{"compound": "Al8P7As", "space_group": "Cm", "system": "+1% biaxial strain in the (010) plane", "method": "DFT-PBEsol", "volume [Å³ per atom]": 21.6}
{"compound": "SmNi2B2", "space_group": "C2/c", "method": "DFT-PBE", "volume [Å³ per atom]": 12.5}
{"compound": "GaIn₃As₃Sb", "space_group": "Pmm2", "method": "MACE-MPA-0 (machine-learned potential)", "volume [Å³ per atom]": 29.7}
{"compound": "zinc-blende SnGe", "system": "+3% biaxial strain in the (001) plane", "method": "DFT-PBEsol", "volume [Å³ per atom]": 29.4}
{"compound": "Zn₄GeSi₃N₈", "space_group": "P-4", "method": "DFT (LDA)", "volume [Å³ per atom]": 10.3}
{"compound": "CoFe₃", "space_group": "Cmmm", "method": "DFT-PBEsol", "volume [Å³ per atom]": 10.9}
{"compound": "HfSe₂", "space_group": "P4₂/nmc", "method": "PET-MAD-S 1.6 (machine-learned potential)", "volume [Å³ per atom]": 24.0}
{"compound": "hexagonal Ge₂Sb₂Te₅", "system": "-2% uniaxial strain along [11-20]", "method": "optB88-vdW", "volume [Å³ per atom]": 31.6}
{"compound": "SnIrO₄", "space_group": "Cmmm", "system": "+3% biaxial strain in the (100) plane", "method": "DFT-PBE", "volume [Å³ per atom]": 12.5}
{"compound": "Cu₃Ni₄Co₃", "space_group": "P3m1", "method": "EAM (force field)", "volume [Å³ per atom]": 11.3}
{"compound": "Ru", "space_group": "Fm-3m", "method": "SevenNet-l3i5 (machine-learned potential)", "volume [Å³ per atom]": 14.0, "observed": "Ru (P63/mmc): volume 13.57 Å³/atom (diffraction)"}
{"compound": "CsMnAs3O9", "space_group": "R3", "method": "PBE+U", "volume [Å³ per atom]": 20.0}
{"compound": "AlGa₂P₃", "space_group": "I-4m2", "system": "+1% biaxial strain in the (110) plane", "method": "GFN1-xTB (tight binding)", "volume [Å³ per atom]": 22.3}
{"compound": "Mg3PAs", "space_group": "Cmme", "system": "-1% biaxial strain in the (100) plane", "method": "DFT-PBE", "volume [Å³ per atom]": 22.5}
{"compound": "AuCuO", "space_group": "Cmme", "method": "PBE+D3", "remark": "doubtful: it relaxed to a cell whose proportions differ from the given one's by over 8%", "volume [Å³ per atom]": 15.6}
{"compound": "NbZrCN", "space_group": "P4/mmm", "method": "vdW-DF-cx", "volume [Å³ per atom]": 11.6}